Simulation summary

Formula & Space group & Case & Method & Remark & Result & experiment \\
\hline
chromium gallium carbide MAX phase & - & Pd on the Ga site (Pd_Ga), 1 in 8 & DFT (PBEsol) & - & lattice constant a 2.820 Å; lattice constant c 12.54 Å; mean distance from the doped site to its 12 nearest neighbours 2.747 Å; change in volume per atom 0.431 % & - \\
CuPtSb & F-43m & neutral Pt-site vacancy (V_Pt), 24-atom cell, from the pure elements & TM & doubtful: it includes the strain energy of another functional's geometry & formation energy 1.41 eV & - \\
Ge2PN3 & P21 & - & DFT (PBEsol) & - & mean electron effective mass 0.60 m_e & - \\
CaPt3P & I4mm & - & DFT (PBEsol) & - & lowest optical phonon at the zone centre (negative if imaginary) 93.02 cm⁻¹ & - \\
Ba2Ag4Ga3Al & C222 & Cu substituting for Ag (site 1 of 3), 1 in 12 & HSE06 hybrid DFT & doubtful: the cells may differ in a second way, such as a distortion that only some of them made, so their differences needn't come from the stated change & substitution energy 0.04 eV & - \\
LiTlSe2(110) surface & I-42d & 10.5 Å film & WC & - & electron affinity 4.66 eV & - \\
Ba3In2O4S2 & I4/mmm & - & HSE06 hybrid DFT & - & theoretical widest gap near the Fermi level 1.315 eV; theoretical gap between filled and empty levels 1.315 eV & - \\
PoGa2Se4 & I4/m & (100) surface, 11.3 Å film & r2SCAN meta-GGA & - & ionization energy 5.84 eV & - \\
Nb6VPd(100) surface & I4/mmm & 6.9 Å film & r2SCAN meta-GGA & - & mean distance to the nearest neighbour 2.717 Å; distance between the film's outermost nuclei 4.603 Å; shortest distance between two atoms 2.677 Å & - \\
Ti3MoCo2 & Cmmm & - & PET-OMat-S (machine-learned potential) & - & elastic Debye temperature 396.4 K & - \\
FeCo3Ni & R3m & Cr substituting for Fe, 1 in 7 & DFT (PBEsol) & doubtful & substitution energy -0.09 eV & - \\
Ba3Hf2MnO9 & P-3m1 & - & DFT (PBEsol) & - & hole mass (harmonic mean over directions) 2.483 m_e; largest spin moment on one atom 2.668 μB; magnetocrystalline anisotropy (positive for an easy axis) 0.001 meV/atom; magnetocrystalline anisotropy per volume (positive for an easy axis) 0.010 MJ/m³; orbital moment of the most magnetic element -0.029 μB & - \\
MnCo4Ni4 & I4/mmm & - & MEAM (force field) & - & elastic constant C44 94.76 GPa; Poisson's ratio (Hill average) 0.322; longitudinal speed of sound in a polycrystal 5.875 km/s; transverse speed of sound in a polycrystal 3.014 km/s; elastic Debye temperature 449.9 K & - \\
ScHfCuGa & F-43m & - & vdW-DF & - & density of states within about 0.2 eV of the Fermi level 1.028 states/eV per atom; mean Fermi velocity 1.881 10⁵ m/s; largest spin moment on one atom 0.000 μB & - \\
FeRh2Pt & P4/mmm & - & r²SCAN+rVV10 & - & density of states within about 0.4 eV of the Fermi level 0.709 states/eV per atom; spin polarisation near the Fermi level 8.69 %; largest spin moment on one atom 3.438 μB & - \\
ordered Ba0.5Ca0.5ZnSn(11-20) surface & P-3m1 & 4.7 Å film & HSE06 hybrid DFT & - & ionization energy 3.32 eV & - \\
GeS & R3m & (11-20) surface, 7.5 Å film & DFT (PBEsol) & - & ionization energy 4.88 eV & GeS (orthorhombic layered, Pnma): ionisation energy 5.74 eV (XPS) \\
CrNi7 & P4/mmm & neutral Ni-site vacancy (V_Ni) (site 2 of 3), 32-atom cell & DFT (PBEsol) & - & mean outward shift of the defect site's first shell of neighbours -0.033 Å; largest shift of a host atom 0.050 Å & - \\
ordered In0.5Ga0.5As0.75Sb0.25(010) surface & Cm & 8.4 Å film & HSEsol & - & electron affinity 3.79 eV & - \\
Sr2Ir & - & (110)-cut slab, about 8 Å thick & r2SCAN meta-GGA & - & density of states within about 0.2 eV of the Fermi level 0.778 states/eV per atom & - \\
TiRh3 & Pm-3m & Zr substituting for Ti, 25% Zr & mBEEF & - & density of states within about 0.4 eV of the Fermi level 0.805 states/eV per atom & - \\
Pt2NiAl4 & R-3m & (10-10) surface, 3.6 Å film & vdW-DF3-opt2 & - & work function 4.35 eV & - \\
RhIn2 & I4/mcm & neutral B interstitial, 24-atom cell & r2SCAN meta-GGA & - & density of states within about 0.4 eV of the Fermi level 0.440 states/eV per atom & - \\
Na2NiVF7 & Imma & neutral vanadium-site vacancy (v_V), 44-atom cell, from the pure elements & HSE06 hybrid DFT & not the ground state; doubtful: two programs disagree under PBEsol & formation energy 10.87 eV & - \\
Ta5Ru6Cu & Immm & (001) surface, 6.6 Å film & DFT (PBEsol) & - & work function 4.93 eV & - \\
Nb10Si7 & P-31m & neutral Si-site vacancy (V_Si) (6-fold site), 34-atom cell & r2SCAN meta-GGA & - & mean outward shift of the defect site's first shell of neighbours -0.111 Å; largest shift of a host atom 0.114 Å & - \\
Nb2WS6 & C2/m & - & HSE06+D3(BJ) & doubtful: it includes the strain energy of another functional's geometry & formation energy -1.04 eV/atom & - \\
YPt6Ga & P4/mmm & Sn on the Ga site (Sn_Ga), 1 in 4 & DFT (PBEsol) & - & substitution energy 0.19 eV & - \\
La5AuSn2 & Pbam & - & DFT (PBEsol) & - & density of states within about 0.4 eV of the Fermi level 1.035 states/eV per atom & - \\
Sc2IrCoGa4(010) surface & Amm2 & 4.1 Å film & HISS & - & work function 4.34 eV & - \\
stannite-type CuMn2InSe4 & I-42m & neutral Mn interstitial, 32-atom cell, from the pure elements & DFT-LDA & doubtful: it includes the strain energy of another functional's geometry & formation energy 1.61 eV & - \\
Zr5Pb3 & P63/mcm & Mg on the Pb site (Mg_Pb), 1 in 12 & DFT (PBEsol) & - & density of states within about 0.4 eV of the Fermi level 0.726 states/eV per atom & - \\